{"formula": "Cs2Ba3(P2O7)2", "sg": "P212121", "xc": "B3LYP", "volume [Å³ per atom]": 18.6, "measured": "volume = 17.60 Å³/atom (296 K, diffraction)"}